Calculations on Ru2CoPtNi2Al6 (space group #107) with GGA-PBEsol yield a cell volume per atom of 12.6 Å³/atom.
With r²SCAN, we obtain for SrRuIrAs2 (space group #119) (in the BaRuIrAs2 lattice) a ⟨dNN⟩ of 2.650 Å and an average distance from the Sr site to its 22 nearest neighbors of 3.793 Å.
With HLE17, we obtain for ScAl4As5 (space group #82) a computed energy gap of 2.22 eV.
With HSE, we obtain for NaLi2BiBr6 (space group #148) a computed energy gap of 4.26 eV.
Calculations on CdHgZnS3 (space group #25) with GGA-PBEsol yield a K0 of 66 GPa.
Calculations on Al4AsSbBi2 (space group #10) with r²SCAN yield a cell volume per atom of 23.4 Å³/atom.
With DFT-LDA, we obtain for YSc6InN8 (space group #65) a computed energy gap of 0.29 eV.
Calculations on CB4Cl6O (space group R3m) with HSE06+D3(BJ) yield a cell volume per atom of 21.7 Å³/atom. In the lab, CB4Cl6O (R3m) shows a volume of 22.69 Å³/atom (292 K, diffraction).
With vdW-DF2, we obtain for Ca2Pt3Si (space group #166) a computed energy gap of 0.00 eV.
Calculations on molybdenum(III) oxide (space group #167) with HSEsol+SOC yield a density of states within about 0.4 eV of the Fermi energy of 0.108 states/eV per atom.
Calculations on HfGe2N4 (space group #122) with r²SCAN (remark: doubtful: two programs disagree under PBEsol) yield a ne − no of -0.074.
Calculations on Ru2Si (space group Fm-3m) (at 8 GPa) with GGA-PBEsol yield a cell volume per atom of 13.9 Å³/atom.
Calculations on Ba2SrPbSe4 (space group #10) with TASK yield a me* of 0.39 m_0.
Calculations on NaCu3O2 (space group #164) with r²SCAN yield a computed minimum direct band gap of 1.477 eV.
Calculations on KLaO2 (space group #194) with r²SCAN+D3(BJ)-ATM yield a me* of 0.98 m_0.
Calculations on Tl2SbBi (space group #122) with GGA-PBEsol yield a cell volume per atom of 38.5 Å³/atom.